Simulation summary

Calculations on InGa3P3As (Cm, monoclinic) (-1% biaxial strain in the (001) plane) with DFT-PBEsol yield a calculated lowest direct bandgap of 0.935 eV.
Measurements on unstrained BaTiO3 (tetragonal, P4mm) find a smallest direct gap of 3.13 eV (single crystal, 298 K, from k^2 extrapolation, optical absorption edge). With GW (G0W0@LDA), we obtain for tetragonal BaTiO3 (P4mm) (+1% uniaxial strain along [001], other dimensions held) a calculated lowest direct bandgap of 3.987 eV.
With DFT-HSE06, we obtain for cubic perovskite caesium calcium fluoride (Pm-3m, cubic) a calculated lowest direct bandgap of 9.334 eV.
With DFT-PBE, we obtain for HfZrO4 (P-4m2) (-1% biaxial strain in the (001) plane) a calculated lowest direct bandgap of 4.448 eV.
Calculations on cubic perovskite AlBiO3 (Pm-3m) (at 10 GPa) with AM05 yield a calculated lowest direct bandgap of 1.952 eV.
With DFT-PBEsol, we obtain for a sheet of Ge3S4Se2 (remark: doubtful: the gap is so narrow that the bands may be crossed or inverted) a calculated lowest direct bandgap of 0.080 eV.
With r2SCAN+rVV10, we obtain for Sr2SnGeF8 (P4mm, tetragonal) a calculated lowest direct bandgap of 4.085 eV.
As measured, SbI3 (R-3) has a band gap of 2.2 eV. Calculations on antimony(III) iodide (SbI3) (P-31m, trigonal) with rev-vdW-DF2 yield a calculated lowest direct bandgap of 1.757 eV.
With HSEsol, we obtain for SbGaAl2N4 (Pm, monoclinic) a calculated lowest direct bandgap of 1.945 eV.
As measured, unstrained AlSb (zincblende, F-43m) has a smallest direct gap of 2.2 eV (300 K). Calculations on aluminium antimonide (AlSb) (-3% uniaxial strain along [111], other dimensions held) with HSE06@PBE yield a calculated lowest direct bandgap of 1.984 eV.
Experiment gives unstrained AgHgAsS3 (Cc) an optical gap of 1.9 eV (at an unstated temperature). Calculations on AgHgAsS3 (Cc, monoclinic) (+0.8% biaxial strain in the (010) plane) with DFT-PBE yield a calculated lowest direct bandgap of 1.318 eV.
Calculations on ZnHgS2 (P-4m2) (+1.5% uniaxial strain along [100]) with DFT-HSE06 yield a calculated lowest direct bandgap of 1.618 eV.
Calculations on BiSbS3 (R3m) with r2SCAN+rVV10 yield a calculated lowest direct bandgap of 0.750 eV.
Measurements on NaSbO3 (R-3) find a band gap of 3.6 eV (ilmenite). With DFT-PBE, we obtain for brizziite (sodium metaantimonate) a calculated lowest direct bandgap of 3.186 eV.
With DFT-r2SCAN, we obtain for TaVO5 (tantalum vanadium oxide) (Cmcm, orthorhombic) a calculated lowest direct bandgap of 1.357 eV.
With DFT-PBE, we obtain for In2PAs (P-4m2, tetragonal) (-1% biaxial strain in the (001) plane) a calculated lowest direct bandgap of 0.319 eV.